compound  space group  system  observed  method  result
Ti$_{2}$Ir$_{2}$Co$_{2}$CdGa  P$\bar{4}$m2  -  -  GGA-PBEsol  E$_{f}$ -0.47 eV per atom
In$_{2}$Al$_{2}$NAs$_{3}$  Amm2  -  -  r2SCAN meta-GGA  longest As bond length in the first coordination shell 2.670 Å
B2 iron monoaluminide  -  +1% uniaxial deformation along [110]  unstrained FeAl (Pm-3m): ordered moment = 0 μB (for Fe)  r2SCAN meta-GGA  DOS near E$_{F}$ (about ±0.2 eV) 1.002 states/eV per atom; average v$_{F}$ 3.042 10⁵ m/s; degree of spin polarisation around E$_{F}$ -81.91 %; max. atomic spin moment m$_{s}$ 0.897 μB; strain energy per atom 0.153 meV atom⁻¹; axial stress under uniaxial loading (tensile positive) -0.429 GPa
intermetallic Ni$_{3}$AgIn$_{2}$Bi  Cm  -  -  MACE-MPA-0 (machine-learned potential)  Voigt–Reuss–Hill shear modulus 27.74 GPa; Young's modulus E in the Hill approximation 74.42 GPa; ν$_{H}$ 0.341; isotropic aggregate V$_{P}$ 3.522 km s⁻¹; transverse elastic wave velocity in the polycrystal 1.729 km s⁻¹; Debye characteristic temperature from elastic data 218.7 K
wurtzite ZnS  P63mc  +3.6% shear strain between [1-100] and [11-20]  unstrained ZnS (P63mc): hole mass = 0.49 m_e (in the basal plane, top)  PBEsol+D3(BJ)  orientationally averaged effective hole mass (harmonic average) 0.428 mₑ
α-cristobalite silica  -  -  -  rSCAN  orientationally averaged effective hole mass (harmonic average) 1.868 mₑ
intermetallic V$_{2}$Au  C2/m  -  -  GGA-PBEsol  cell volume per atom 14.3 Å³ per atom
Cd$_{2}$Mg$_{2}$SeTe$_{3}$  P3m1  -  -  MACE-MPA-0 (machine-learned potential)  E$_{f}$ -0.75 eV per atom